DFT results

orthorhombic nickel niobium silicide Ni2NbSi (Pmn21) was studied in r2SCAN, where its formation enthalpy equals -0.6 eV atom⁻¹.
rhombohedral barium calcium telluride BaCa4Te5 (R-3m) was studied in r2SCAN+rVV10, where its volume equals 34 Å3/atom.
Within r2SCAN, the tetragonal O3Te (111) surface (P41212) is found to have a surface energy γ of 0.0 J m-2.
Within r2SCAN+rVV10, the (001) surface of InSbSe (Pm) is found to have a surface energy γ of 0.1 J m-2.
Within r2SCAN, tetragonal chromium arsenide CrAs (P4/nmm) is found to have a bulk modulus K of 90 GPa.
Within r2SCAN, LaCu3O6 (P42/nmc) (remark: the magnetic order is undecided) is found to have a maximum atomic magnetic moment μ_max of 0.80 Bohr magnetons, a saturation magnetization of 0.11 T, a spin polarization ratio at the Fermi energy (absolute value) of 70 % and an energy of the lowest non-ferromagnetic order relative to the ferromagnetic state of -33 meV per magnetic atom.
Within r2SCAN, triclinic BaLa5Ga3 intermetallic (P-1) is found to have a mass per unit volume of 5.66 g/cm^3, a formation energy with respect to competing phases of 26 meV atom⁻¹, an energy of cohesion of 3.83 eV atom⁻¹ and a total density of states (TDOS) at E_F of 0.76 per eV per atom.
tetragonal BrHoO (P4/nmm) (orbitals: Br Ho O) was studied in r2SCAN+rVV10 (remark: 4f levels left out), where its theoretical ΔE (lowest direct gap − fundamental gap, free-standing 1L) equals 0.00 eV, its monolayer ionization potential equals 7.55 eV, its work function difference ΔΦ between the two faces of a free-standing layer equals 0.00 eV, its theoretical band gap shift of the free-standing single layer relative to the bulk equals 0.40 eV and its E_exfol equals 17.9 meV/Å².
orthorhombic niobium iron silicide NbFeSi (Pnma) was studied in r2SCAN, where its maximum atomic magnetic moment μ_max equals 2.35 Bohr magnetons, its saturation magnetization equals 0.00 T, its spin polarization ratio at the Fermi energy (absolute value) equals 0.00 % and its energy of the lowest non-ferromagnetic order relative to the ferromagnetic state equals -66 meV per magnetic atom.
Within r2SCAN, Sc2B (P-3m1) is found to have a formation enthalpy of -0.4 eV atom⁻¹.
tetragonal Ti2W3Ni intermetallic (P4/mmm) was studied in the RPA on formation and cohesion (on r2SCAN's orbitals), where its E_f (RPA) equals -0.10 eV atom⁻¹ and its RPA atomization energy per atom equals 6.56 eV atom⁻¹.
monoclinic barium tin niobium nitride BaSnNbN3 (P21/c) was studied in r2SCAN, where its volume equals 19 Å3/atom.
AlF3 (P42/mnm) was studied in r2SCAN, where its volume equals 10 Å3/atom. In the lab, AlF3 (R-3c) shows a volume of 10.92 Å³/atom (diffraction).
Within r2SCAN, orthorhombic magnesium manganese germanide MgMn4Ge3 (Ama2) is found to have a formation enthalpy of -0.2 eV atom⁻¹.
Within r2SCAN+U, hexagonal magnesium titanium oxide MgTiO2 (P63/mmc) is found to have a mass per unit volume of 4.60 g/cm^3 and a formation energy with respect to competing phases of 62 meV atom⁻¹.
Within r2SCAN, Ta3Si (P42/n) is found to have a mass per unit volume of 14.12 g/cm^3, a formation energy with respect to competing phases of -22 meV atom⁻¹, an energy of cohesion of 7.62 eV atom⁻¹ and a total density of states (TDOS) at E_F of 0.49 per eV per atom. As measured, it has a density of 14.11 g/cm³ (PTi3 type).